DFT results

Formula & Space group & System & Theory & Remark & Result & experiment \\
\hline
tetragonal IrPtCuAl$_{6}$ & P4mm, #99 & - & HSE12s & - & mean density of states in a window of roughly ±0.2 eV centred on E$_{F}$ 0.330 states/eV per atom & - \\
rhombohedral W$_{4}$Cr$_{3}$ & R$\bar{3}$m, #166 & - & PBEsol & - & cell volume per atom 13.9 Å³ per atom & - \\
tetragonal CaMnAl$_{6}$ & P4/mmm, #123 & - & LDA & - & calculated VBM–CBM gap 0.00 eV & - \\
monoclinic Lu$_{2}$Ge$_{2}$Te$_{7}$ & C2/m, #12 & - & PBEsol & - & mean density of states in a window of roughly ±0.4 eV centred on E$_{F}$ 0.389 states/eV per atom & - \\
triclinic C$_{9}$H$_{5}$N & P$\bar{1}$, #2 & P = 0.5 GPa & r²SCAN+rVV10 & - & cell volume per atom 10.3 Å³ per atom & C9H5N (P-1) at ambient pressure: volume = 11.28 Å³/atom (120 K, diffraction) \\
HfTa4C4P & I4/mmm & - & MACE-MPA-0 (machine-learned potential) & - & lowest zone-centre optic mode frequency (negative when imaginary) 68.37 cm-1 & - \\
orthorhombic Hf$_{2}$NbSn & Cmcm, #63 & - & PBEsol & - & calculated VBM–CBM gap 0.00 eV & - \\
orthorhombic Hf$_{2}$IrPtCu$_{2}$Al$_{2}$ & Fmm2, #42 & - & PET-MAD-S 1.6 (machine-learned potential) & - & formation enthalpy -0.66 eV atom⁻¹ & - \\
AgAl3Bi2Se2 & P-4m2 & - & HSE06 & - & cell volume per atom 28.4 Å³ per atom & - \\
cubic ScAu$_{4}$Sn & F$\bar{4}$3m, #216 & - & r²SCAN & - & crystal density 13.23 g cm⁻³; mean nearest-neighbor separation 2.918 angstrom; unit-cell parameter a 7.817 angstrom; mean bond length between the Au site and its 6 nearest neighbours 2.764 angstrom & - \\
tetragonal Hf$_{5}$N$_{4}$ & I4/m, #87 & (110) in-plane biaxial strain of -2.4% & PBEsol & - & cell volume per atom 12.2 Å³ per atom & - \\
trigonal InGeP & P3m1, #156 & - & BLYP & doubtful: it includes the strain energy of another functional's geometry & formation enthalpy 0.12 eV atom⁻¹ & - \\
trigonal HfSnSe$_{2}$Te$_{2}$ & P3m1, #156 & P = 3 GPa & r²SCAN+D3(BJ) & - & ΔV/V -7.801 % & - \\
Fe6Co2PdNi & P4mm & - & mBEEF & - & net magnetization 2.18 μB/atom & - \\
tetragonal MnCdGe$_{2}$As$_{4}$ & I$\bar{4}$, #82 & - & PBEsol & - & cell volume per atom 23.9 Å³ per atom & - \\
rhombohedral Cd$_{5}$S$_{4}$Se & R3m, #160 & (0001) in-plane biaxial strain of +0.5% & PET-OMAD-S (machine-learned potential) & - & cell volume per atom 25.5 Å³ per atom & - \\
Pt4P2O9 & Pnma & - & r²SCAN & - & cell volume per atom 12.6 Å³ per atom & - \\
triclinic C$_{10}$H$_{10}$Br$_{2}$N$_{2}$ & P$\bar{1}$, #2 & P = 1 GPa & LDA & - & average electron effective mass 2.07 m0 & - \\
tetragonal Hf$_{2}$AgAs$_{4}$ & P$\bar{4}$m2, #115 & - & PET-MAD-S 1.6 (machine-learned potential) & - & cell volume per atom 19.7 Å³ per atom & - \\
monoclinic C$_{12}$H$_{6}$N$_{2}$O$_{2}$S & P2$_{1}$/c, #14 & - & PET-OMAD-S+D3(BJ) (machine-learned potential) & - & cell volume per atom 10.3 Å³ per atom & volume = 10.99 Å³/atom (120 K, diffraction) \\
orthorhombic Co$_{6}$CuAg & Pmm2, #25 & P = 2.5 GPa & r²SCAN & - & net magnetization 1.41 μB/atom & - \\
orthorhombic Re$_{5}$In & Cmmm, #65 & - & AM05 & - & cell volume per atom 15.2 Å³ per atom & - \\
Hf4CoNi3Si4 & Pmm2 & - & PBEsol & without LO-TO splitting & highest-frequency Γ mode without LO–TO splitting 382 cm-1 & - \\
GaAlAs2 & P-4m2 & - & GW (G0W0 from PBE) & - & calculated direct gap E$_{g}$,dir 1.794 eV & - \\